HfSnS2Se2 [Cm], sheet, 2 layers
functional: DFT-LDA
energy of cleavage: 0.26 J m-2

GaSe, Hg substituting for Ga in a sheet, under -1% of biaxial strain in its plane, 12.5% Hg
functional: PBE+D3(BJ)
remark: doubtful
vacuum work function: 5.77 eV

CsKSe [F-43m], (110) surface, 5.7 Å film
functional: WC
ionization energy: 3.03 eV

rhombohedral ordered Hg0.5Mg0.5Se0.5Te0.5(11-20) slab [R3m, no. 160], 9.0 Å thick film
functional: PBE+D3(BJ)
remark: doubtful: it includes the strain energy of another functional's geometry
surface energy γ: 0.44 J m-2

wurtzite AlN, neutral V_{N}, 36 atoms/cell
functional: PBE+D3(BJ)
total spin moment per cell: 0.999 μB
maximum spin magnetic moment on a single atom: 0.038 μB

Mn2PtNi5 [P4/mmm], Cu substituting for Ni (next to 4 Mn and 8 Ni), 20% Cu
functional: MS2
DOS within ~0.4 eV of EF: 0.550 states/eV per atom
DOS spin polarization near EF: -15.71 %
total spin moment per cell: 10.41 μB
maximum spin magnetic moment on a single atom: 3.618 μB

tetragonal ordered Mg0.8Cd0.2S [I-4m2, no. 119]
functional: GGA-PBEsol
bulk modulus B0: 59 GPa

orthorhombic AgAs2CuS2(100) slab [Pmn21, no. 31], 3.9 Å thick film
functional: DFT-LDA
electron affinity χ: 4.92 eV

monoclinic ordered WS1.5Se0.5 [Cm, no. 8], freestanding sheet, number of layers: 2
functional: rev-vdW-DF2
ionization energy: 5.14 eV

tetragonal AgAs2NiSr [I-4m2, no. 119]
functional: GGA-PBE
DOS within ~0.2 eV of EF: 0.372 states/eV per atom

ordered Hf0.4Zr0.6S2, P_{S} (site 2 of 5) in a sheet, site fraction 1/20
functional: r2SCAN meta-GGA
substitution energy: 3.12 eV

MoSSe, sheet
functional: HSEsol
theoretical energy band gap: 2.21 eV

hexagonal Hf5Zr [P-6m2, no. 187]
functional: GGA-PBEsol
cell volume per atom: 21.7 Å3/atom

tetragonal HfO4Sn [I41md, no. 109]
functional: r2SCAN meta-GGA
cell volume per atom: 12.3 Å3/atom

ZrTi5N6 [C2/m], neutral N vacancy (next to 6 Ti), 24-atom cell
functional: GGA-PBE
average outward relaxation of the first-neighbor shell around the defect: 0.075 Å
largest atomic shift in the host crystal: 0.082 Å

tetragonal LaPd2Sb2(100) slab [P4/nmm, no. 129], 4.6 Å thick film
functional: GGA-PBEsol
vacuum work function: 4.30 eV

trigonal ordered AlP0.5As0.5(11-20) slab [P3m1, no. 156], 7.9 Å thick film
functional: GGA-PBE
surface energy γ: 0.69 J m-2

TiO2 [P6422]
functional: GGA-PBEsol
theoretical largest eigenvalue gap in the neighborhood of the Fermi level: 3.389 eV
theoretical electronic gap between occupied and empty levels: 3.389 eV
measured: TiO2 (phase not stated): band gap = 3.0 eV (298 K)

alpha-quartz GeO2 [P3221], neutral Ge vacancy, 27-atom cell
functional: GGA-PBEsol
total spin moment per cell: 3.996 μB
maximum spin magnetic moment on a single atom: 0.833 μB

CdCl2 [R-3m], sheet, 1 layer
functional: HSE06@PBE
theoretical lowest direct band-gap energy E_dir: 5.246 eV
measured: bulk CdCl2 (R-3m): band gap = 6.4 eV (single crystal, near-normal-incidence reflectance)

Cd3Mg2ZnS4Se2 [P3m1]
functional: GGA-PBEsol
heat of formation: -0.86 eV/atom

rhombohedral O3Y2(0001) slab [R-3c, no. 167], 5.1 Å thick film
functional: HSE06@PBE
theoretical energy band gap: 3.48 eV
measured: bulk O3Y2 (cubic bixbyite, Ia-3): optical gap = 5.71 eV (powder, diffuse reflectance)

orthorhombic CrO4Ta(100) slab [Cmmm, no. 65], 9.7 Å thick film
functional: GGA-PBEsol
magnetic moment per atom: 0.49 Bohr magnetons per atom

alpha-MoO3, freestanding sheet, 1-layer slab
functional: GGA-PBE
electron affinity χ: 6.78 eV
measured: MoO3 (Pnma): electron affinity = 6.4 eV

monoclinic CGeSi(010) slab [C2/m, no. 12], 6.9 Å thick film
functional: r2SCAN meta-GGA
vacuum work function: 4.55 eV

GeSiW, (001)-oriented film, approximately 12 Å in thickness, {101}-oriented in the parent tetragonal frame, palladium in place of the outermost germanium
functional: GGA-PBEsol
DOS within ~0.2 eV of EF: 0.690 states/eV per atom

orthorhombic Sb2Te3 [Pnma, no. 62]
functional: PBE+D3(BJ)
unit-cell parameter a: 12.46 Å
b lattice parameter: 4.217 Å
c: 12.02 Å
theoretical density: 6.592 g/cm^3
nearest-neighbor distance averaged over all atoms: 2.913 Å
mean layer spacing: 6.228 Å
measured: Sb2Te3 (R-3m): density = 6.57 g/cm³

MnFe [P4/mmm], (110) surface, 6.9 Å film
functional: GGA-PBE
remark: doubtful
vacuum work function: 4.72 eV

TiB [Pnma], C substituting for B, 1 in 16
functional: PET-MAD-S 1.6 (machine-learned potential)
substitution energy: 0.14 eV

cubic MgO6ReSr2 [Fm-3m, no. 225], S_{O}, site fraction 1/24
functional: r2SCAN meta-GGA
DOS within ~0.4 eV of EF: 0.240 states/eV per atom
DOS spin polarization near EF: 88.63 %
total spin moment per cell: 4 μB
maximum spin magnetic moment on a single atom: 0.544 μB

trigonal AlIn2P2Sb [P-3m1, no. 164], neutral V_{Al}, 24-atom supercell, referenced to the pure elements
functional: PET-MAD-S 1.6 (machine-learned potential)
E_f: 2.14 eV

cubic Bi3Sr4 [I-43d, no. 220], neutral Bi_{i}, 28-atom supercell, Sr-rich conditions
functional: GGA-PBEsol
E_f: 2.68 eV